r2SCAN+rVV10 predicts that TaWS₂Se₂ in P3m1 has a density of states within about 0.4 eV of the Fermi energy of 0.333 states/eV per atom.

DFT (PBEsol) predicts that titanium niobium sulfide (TiNbS₄) in Cmmm has a unit-cell edge length a of 8.313 Å, a b-axis length of 8.426 Å and a unit-cell parameter c of 3.319 Å.

DFT (PBE) gives zirconium incorporated on the titanium sublattice (Zr_Ti) in titanium aluminum oxide (TiAlO₃) in R-3 (1 out of 8) a unit-cell edge length a of 4.961 Å, a unit-cell parameter c of 13.97 Å, a mean dopant–neighbour distance over the 6 closest atoms of 2.109 Å and a ΔV/V (per-atom volumes) of 1.776 %.

DFT (PBEsol) gives the (100) surface of indium gallium arsenide (InGaAs₂) in C2 (t_film = 21.1 Å) (remark: doubtful: it includes the strain energy of another functional's geometry) a surface energy γ of 0.61 J m-2.

HSE06@PBE predicts that tetragonal barium peroxide(001) (t_film = 10.1 Å) has a calculated band gap Eg of 4.11 eV.

DFT (PBE) gives fcc gold a unit-cell edge length a of 4.155 Å. When Au (Fm-3m) is measured, a = 4.08 Å (fcc).

DFT (r2SCAN) predicts that intermetallic HfNi₃(0001) in R-3m (t_film = 19.0 Å) has a mean distance to the closest neighbouring atom of 2.522 Å, a geometric slab thickness excluding atomic radii of 16.97 Å and a minimum distance between any two atoms of 2.432 Å.

DFT (PBEsol) gives the (110) surface of rock-salt PbTe in Fm-3m (4.6 Å film) an electron affinity (EA) of 3.66 eV. In experiments on PbTe (Fm-3m), the electron affinity is 4.6 eV (photoemission).

GFN1-xTB (tight binding) gives oxygen incorporated on the nitrogen sublattice (O_N) (site 4 of 4) in α-silicon nitride in P31c (1 out of 16) a calculated largest energy gap near the Fermi level of 4.488 eV and a calculated electronic gap between occupied and empty levels of 0.000 eV. As measured, undoped Si3N4 (P31c) has an optical gap of 5.6 eV (powder, diffuse reflectance edge).

WC predicts that Co in Fm-3m has a density of states within about 0.4 eV of the Fermi energy of 1.162 states/eV per atom, a spin polarization near EF of -65.27 % and a maximum atom-resolved spin moment of 1.688 μB. As measured, Co (cubic close-packed (fcc), nanocrystalline, Fm-3m) has an ordered moment of 1.8 μB (film, 21.6 nm, for Co, 300 K, SQUID magnetometry).

vdW-DF-cx gives Al₄C₂Si(11-20) in R-3m (t_film = 3.6 Å) (remark: doubtful: it includes the strain energy of another functional's geometry) a surface energy γ of 1.52 J m-2.

r2SCAN0 gives strontium titanium tin oxide (Sr₂TiSnO₆) in Fm-3m a calculated band gap Eg of 5.80 eV.

DFT (LDA) predicts that intermetallic CoNi₂(0001) in P-3m1 (t_film = 12.0 Å) has a magnetic moment of 0.96 μ_B/atom.

HSE06@PBE gives a neutral strontium self-interstitial (Srᵢ) in strontium dialuminate in C2/c (24-atom simulation cell) a calculated largest energy gap near the Fermi level of 3.494 eV and a calculated electronic gap between occupied and empty levels of 3.494 eV. Experimentally, SrAl4O7 (C2/c) has an optical gap of 5.11 eV (powder, doped with 15% Dy3+, combustion synthesis, UV absorption).

DFT (PBEsol) predicts that the (110) surface of ruthenium cobalt silicide (RuCoSi₂) in P4/mmm (t_film = 6.1 Å) has an E_vac − EF of 4.96 eV.

PBE+D3(BJ) gives Hf2Sn2S3Te5 in Pm a heat of formation of -0.64 eV per atom.

PET-OMat-S (machine-learned potential) predicts that manganese cobalt iridium silicide (Mn₄CoIr₃Si₄) in Pm has a G_VRH of 76.20 GPa, a VRH-averaged elastic modulus E of 196.6 GPa, a highest zone-center phonon frequency of the computed cell of 449.5 1/cm, a mixing energy relative to MnCoSi and MnIrSi in the Pnma structure of 9.477 meV/atom, a VRH Poisson's ratio of 0.290 and a speed of sound (longitudinal, polycrystalline) of 5.095 km s⁻¹.

DFT (r2SCAN) predicts that In₂Ga₃AsSb₄ in Cm has a heat of formation of -0.26 eV per atom.

DFT (PBE) gives intermetallic Li₃Mg₂(010) in C2/m (t_film = 9.6 Å) a surface energy γ of 0.58 J m-2.

DFT (PBE) predicts that Bi substituting for W in TaWMoN3 in R3 (under +0.75% of biaxial strain in the (0001) plane, 1 in 4) has a density of states within about 0.4 eV of the Fermi energy of 0.438 states/eV per atom.

PET-OMat-S (machine-learned potential) predicts that YAl4N5 in C2/m has a G_VRH of 108.8 GPa, a VRH-averaged elastic modulus E of 262.3 GPa and a highest zone-center phonon frequency of the computed cell of 751.3 1/cm.

DFT (PBE) predicts that Y2Hf2ZrTi3 in Fmm2 has a density of states within about 0.4 eV of the Fermi energy of 1.290 states/eV per atom and a mixing energy relative to YHfZr₂ and YHfTi₂ in the Pmm2 structure of -13.17 meV/atom.

DFT (PBE) predicts that neutral antisite tellurium on the cadmium sublattice (Te_Cd) (site 2 of 3) in magnesium cadmium mercury telluride (MgCd₃HgTe₅) in Imm2 (30-atom simulation cell) has an average nearest-neighbor outward relaxation at the defect site of 0.171 Å and a maximum host-atom displacement of 0.320 Å.

DFT (LDA) predicts that tellurium-I(0001) (t_film = 13.9 Å) has a surface energy γ of 0.71 J m-2.